| formula | symmetry | case | method | remark | result | experiment |
|---|---|---|---|---|---|---|
| Y₄PdAu₂Zn | R3̄m, No. 166 | uniaxially strained by +1% along [112̄0] | PET-OMat-S (machine-learned potential) | - | elastic strain energy 0.529 meV/atom; uniaxial stress σ (positive in tension) 0.744 GPa | - |
| HgMn2GeO6 | R3 | - | DFT-HSE06 | doubtful: it includes the strain energy of another functional's geometry | formation energy per atom -1.45 eV atom⁻¹ | - |
| BeHgCuS3 | Imm2 | - | DFT-HSE06 | doubtful: it includes the strain energy of another functional's geometry | formation energy per atom -0.40 eV atom⁻¹ | - |
| Zr8Pt4Zn3Hg | Immm | - | DFT-r2SCAN | - | mean atomic volume 18.7 A^3/atom | - |
| MnB | Cmcm | -1.6% biaxial strain in the (010) plane | DFT-HSE06 | - | density of states within about 0.2 eV of the Fermi energy 0.277 states/eV per atom; spin polarisation in the vicinity of the Fermi level -0.62 %; maximum spin magnetic moment on a single atom 2.548 μ_B | - |
| Ta₃V₂Al₆ | Cmmm, No. 65 | - | PET-OMAD-S (machine-learned potential) | without LO-TO splitting | highest-frequency Γ mode without LO–TO splitting 424 cm-1 | - |
| Y₂Co₄Si₃P | P4mm, No. 99 | AFM, alternating (100) planes | SOGGA | - | density of states within about 0.2 eV of the Fermi energy 0.657 states/eV per atom; maximum spin magnetic moment on a single atom 0.000 μ_B; relative energy (reference: run with ferromagnetic initial moments) 1.27 meV per Co atom | - |
| ordered ScSe₀.₂Te₀.₈ | R3̄m, No. 166 | - | r2SCAN+D3(BJ)-ATM | - | mean atomic volume 24.1 A^3/atom | - |
| Ta₆HfRu | I4/mmm, No. 139 | - | PET-MAD-S 1.6 (machine-learned potential) | - | Voigt–Reuss–Hill shear modulus 60.05 GPa; modulus of elasticity (Hill average) 160.4 GPa; elastic stiffness coefficient c11 249.2 GPa; elastic stiffness coefficient c12 114.3 GPa; elastic stiffness coefficient c13 127.5 GPa; elastic stiffness coefficient c33 228.3 GPa | - |
| Fe₃Rh₂ | P4/mmm, No. 123 | - | DFT-r2SCAN | - | density of states within about 0.2 eV of the Fermi energy 0.460 states/eV per atom; spin polarisation in the vicinity of the Fermi level -58.55 %; maximum spin magnetic moment on a single atom 3.511 μ_B | - |
| cubic Hf3N4 | I-43d | -3% biaxial strain in the (110) plane | DFT-HSE06 | - | calculated energy band gap 1.91 eV | unstrained Hf3N4 (I-43d): band gap 1.8 eV (at an unstated temperature, by x-ray absorption and emission) |
| nickel | Fm3̄m, No. 225 | - | DFT-PBEsol | - | B0 226 GPa | bulk modulus 186 GPa |
| Cs₂FeBrF₆ | I4/mmm, No. 139 | +2.4% strain along the [110] axis, no transverse cell relaxation | HSE12 | - | net spin moment 0.50 μB per atom | - |
| CaInCl₃ | R3m, No. 160 | - | DFT-r2SCAN | doubtful | directional harmonic mean hole mass ⟨1/mh*⟩⁻¹ 2.315 m₀ | - |
| Zr₂B₃ | Cmcm, No. 63 | uniaxially strained by -1% along [001] | r2SCAN+SOC | - | density of states within about 0.2 eV of the Fermi energy 0.356 states/eV per atom | - |
| Ir3Al3Si | R-3m | - | DFT-r2SCAN | - | calculated density 11.10 g/cm3; average nearest-neighbor distance 2.541 Å; a-axis length 8.278 Å; unit cell dimension c 5.185 Å; average distance from the Ir site to its 8 nearest neighbors 2.554 Å | - |
| Al₂SSe₂ | I4₁md, No. 109 | at 2 gigapascals | DFT-HSE06 | - | ΔV/V -6.120 % | - |
| VW₃O₈ | Immm, No. 71 | uniaxially strained by -2.4% along [001] | DFT-HSE06 | - | maximum spin magnetic moment on a single atom 1.836 μ_B | - |
| MgSc₅Ni₃Au₃ | Imm2, No. 44 | - | DFT-PBEsol | - | calculated energy band gap 0.00 eV | - |
| Ba2PtCoSb2 | P-6m2 | - | DFT-HSE06 | doubtful | mean atomic volume 30.0 A^3/atom | - |
| RbCuSi₂ | P4₂/mmc, No. 131 | - | AM05 | - | lowest optical-branch frequency at the BZ center (negative for an imaginary mode) -61.32 cm-1 | - |
| FeCo2Ga | Fm-3m | - | v2-sregTM | - | calculated energy band gap 0.00 eV | band gap 0 eV (metallic, no gap) |
| chromium diarsenide | Pnnm, No. 58 | parallel magnetic moments | HSE12s | - | maximum spin magnetic moment on a single atom 3.229 μ_B | - |
| Sr₂PtZn | P2₁/m, No. 11 | - | DFT-PBEsol | - | density of states within about 0.2 eV of the Fermi energy 0.536 states/eV per atom | - |
| FrCsMnF₅ | Pmmm, No. 47 | at the lattice parameters of FrRbMnF₅ | DFT-r2SCAN | - | Voigt–Reuss–Hill shear modulus 15.69 GPa; modulus of elasticity (Hill average) 40.49 GPa; maximum spin magnetic moment on a single atom 3.404 μ_B; Poisson's ratio (Hill) 0.290; longitudinal sound velocity vl (polycrystalline) 3.242 km s⁻¹; speed of sound (shear waves, polycrystal) 1.762 km s⁻¹ | - |
| SrCaFe2O4 | I4/mmm | - | r2SCAN+SOC | - | net spin moment 0.91 μB per atom | - |
| LaCoGe | P4/nmm | on the lattice of LaCoSi | DFT (LDA) | - | density of states within about 0.2 eV of the Fermi energy 0.751 states/eV per atom; maximum spin magnetic moment on a single atom 0.000 μ_B | - |
| VSn₃S₇Se | P3m1, No. 156 | under biaxial strain of -3% in the (0001) plane, other dimensions fixed | rVV10 | - | net spin moment 0.09 μB per atom | - |
| Cd5Hg3Se6Te2 | R3m | - | CAM-B3LYP | - | calculated energy band gap 2.35 eV | - |
| YAgSSe | P2₁, No. 4 | at 6 gigapascals | LAK | - | calculated energy band gap 1.53 eV | - |
| C₆H₁₅N₃O₇ | P2₁, No. 4 | at 3 gigapascals | rVV10 | - | mean atomic volume 7.6 A^3/atom | C6H15N3O7 (P21) at ambient pressure: volume 8.63 Å³/atom (98 K, diffraction) |
| Ga₂STe₂ | C2/m, No. 12 | applied [001]–[010] shear of +3.6% | r2SCAN+D3(BJ) | - | calculated minimum direct energy gap 1.178 eV | - |